Calculated properties

GGA-PBEsol run on In2BNP2 (space group P3m1, trigonal) finished: a-axis length = 3.598 angstrom, unit cell dimension c = 9.201 angstrom
GGA-PBEsol run on PbSnSe2 (space group C2/m, monoclinic) finished: a-axis length = 7.375 angstrom, unit-cell parameter b = 4.260 angstrom, unit cell dimension c = 20.85 angstrom, density ρ = 7.361 g cm⁻³, mean distance to the closest neighbouring atom = 3.000 angstrom, avg. distance from Se to its 6 NNs = 3.011 angstrom
r2SCAN meta-GGA run on TaW6Al (space group P4/mmm, tetragonal), neutral W-on-Ta antisite, 32-atom cell, from the pure elements finished: formation enthalpy = 0.1 eV
r2SCAN meta-GGA run on Cd3Se2Te (010) (space group Imm2, orthorhombic), 6.6 Å film finished: electron affinity (EA) = 3.9 eV
r2SCAN meta-GGA run on Li4NpO5 (space group I4/m, tetragonal), neutral vacant O site (next to 5 Li and 1 Np), 30-atom cell finished: net spin magnetisation per cell = 5 μB, maximum local spin moment = 2.135 μB
GGA-PBEsol run on M-type gadolinium tantalate (space group C2/c, monoclinic), Au replacing Ta, 1 in 4 finished: net spin magnetisation per cell = 28 μB, maximum local spin moment = 6.856 μB
PET-OMat-S (machine-learned potential) run on LaNi2GeN (space group Cmcm, orthorhombic) finished: lowest zone-centre optic mode frequency (negative when imaginary) = 96.56 cm-1
PET-MAD-S 1.6 (machine-learned potential) run on BaSe2S (space group P-421m, tetragonal), Ca replacing Ba, 1 in 8 finished: substitutional energy = 1.0 eV
GGA-PBEsol run on InAl4N5 (100) (space group I-4, tetragonal), 10.6 Å film finished: calculated minimum direct energy gap = 0.846 eV; vs measured: Al0.8In0.2N (alloy, P63mc): band gap 4.44 eV (film, in the basal plane, 300 K, spectroscopic ellipsometry)
r2SCAN+rVV10+SOC run on Zr3Ta2AlC2 (space group P3m1, trigonal) finished: N(E) within ~0.4 eV of EF = 0.578 states/eV per atom
GGA-PBEsol run on Ba2SeH2 (space group P-3m1), (10-11) surface, 10.4 Å film finished: electron affinity (EA) = 0.8 eV
vdW-DF-C09 run on Y2RuF2 (100) (space group I4/mmm, tetragonal), 3.5 Å film finished: N(E) within ~0.2 eV of EF = 0.215 states/eV per atom
r2SCAN meta-GGA run on tritin tetroxide (Sn3O4) (space group P21/c, monoclinic), Tl replacing Sn (3-fold site), 1 in 12 (remark: doubtful: it includes the strain energy of another functional's geometry) finished: substitutional energy = 2.0 eV
TASK run on InB4N4P (space group R3m, rhombohedral), neutral vacant B site (site 1 of 4), 40-atom cell finished: N(E) within ~0.4 eV of EF = 0.135 states/eV per atom
MACE-MPA-0 (machine-learned potential) run on Pb2SnSe3 (010) (space group Cmmm, orthorhombic), 9.1 Å film finished: surface energy = 0.2 J/m²
r2SCAN+SOC run on niobium (Nb) (space group Fd-3m, cubic) finished: N(E) within ~0.2 eV of EF = 0.964 states/eV per atom
HSE06 hybrid DFT run on Ti6NO (space group R-3, rhombohedral), F replacing O, 1 in 4 finished: substitutional energy = 2.2 eV
r2SCAN meta-GGA run on Lu2InF7 (space group Cmmm, orthorhombic) finished: onset of the high-absorption region (α ≥ 10/μm) = 4.861 eV, reflectivity at 589 nm = 6.285 %, refractive index at 589 nm = 1.669, k (589 nm) = 0.000, refractive index at 193 nm = 0.896, k (193 nm) = 0.552
r2SCAN meta-GGA run on MnBiS2Cl (010) (space group Pnma, orthorhombic), 3.8 Å film (remark: not the ground state) finished: electron affinity (EA) = 4.1 eV
r2SCAN meta-GGA run on TaMnFeSn (space group F-43m, cubic) finished: enthalpy of formation = 0.1 eV/atom
PBEsol+D3 run on Cd5SeTe4 (100) (space group Imm2, orthorhombic), 9.1 Å film (remark: doubtful: it includes the strain energy of another functional's geometry) finished: surface energy = 0.4 J/m²
PET-OMat-S (machine-learned potential) run on Ge7Si5C4 (space group P1, triclinic), P replacing C (site 1 of 4), 1 in 8 finished: substitutional energy = -1.2 eV
PBEsol+DMFT run on Fe5Pt4Pd (space group P4/mmm, tetragonal) finished: largest paramagnetic-state d-shell local moment at long times = 2.666 μB, maximum short-time (τ = 0) d-shell moment = 2.863 μB
rev-vdW-DF2 run on Ge4SSe3 (space group Cmc21, orthorhombic), free-standing 2D crystal, 2 layers finished: energy of cleavage = 0.5 J/m²